## Ta2BaNa2O7 in I4/mmm
HSE06 results
theoretical minimum direct band gap: 3.92 eV

## La2N2S in C2/c
HSE06 results
theoretical minimum direct band gap: 1.40 eV
theoretical band-gap energy (incl. SOC): 1.29 eV
calculated density: 5.93 g/cm³
decomposition energy ΔEd (compound minus competing phases): -30 meV/atom

## scheelite-type MoCaO4 in I41/a
HSE06 results
theoretical minimum direct band gap: 4.89 eV
theoretical band-gap energy (incl. SOC): 4.88 eV
experiment: band gap 3.87 eV (powder, optical band gap), band gap 3.79 eV (tetragonal scheelite, powder, UV-vis diffuse reflectance)

## FeAs2 in Pnnm
r2SCANh results
theoretical minimum direct band gap: 1.52 eV
theoretical band-gap energy (incl. SOC): 1.18 eV
calculated density: 7.68 g/cm³
decomposition energy ΔEd (compound minus competing phases): 22 meV/atom
experiment: band gap 0.22 eV (298 K), density 7.477 g/cm³ (loellingite, X-ray density)

## orthorhombic MgGeN2 in Pna21
HSE06 results
theoretical minimum direct band gap: 4.14 eV
theoretical band-gap energy (incl. SOC): 4.14 eV
experiment: MgGeN2 (Pna21): band gap 4.28 eV (film, optical transmittance)

## PrKTe2 in R-3m
HSE06 results
remark: 4f levels left out
theoretical minimum direct band gap: 2.65 eV
theoretical band-gap energy (incl. SOC): 1.58 eV

## Ba2YB2O6Cl in P21/m
HSE06 results
theoretical minimum direct band gap: 5.91 eV
theoretical band-gap energy (incl. SOC): 5.81 eV

## Ca2SrO3 in P-3m1
HSE06 results
theoretical minimum direct band gap: 5.32 eV
calculated density: 4.02 g/cm³
decomposition energy ΔEd (compound minus competing phases): 24 meV/atom

## orthorhombic Sr2Si in Pnma
HSE06 results
theoretical minimum direct band gap: 0.82 eV
theoretical band-gap energy (incl. SOC): 0.82 eV

## Ga2Ag2Se3S in C2
r2SCANh results
theoretical minimum direct band gap: 1.68 eV
theoretical band-gap energy (incl. SOC): 1.65 eV
calculated density: 5.43 g/cm³
decomposition energy ΔEd (compound minus competing phases): 2 meV/atom

## CaMgTi2O6 in P42/nmc
HSE06 results
theoretical minimum direct band gap: 3.90 eV

## double perovskite NbInBa2O6
HSE06 results
theoretical minimum direct band gap: 5.17 eV
theoretical band-gap energy (incl. SOC): 5.12 eV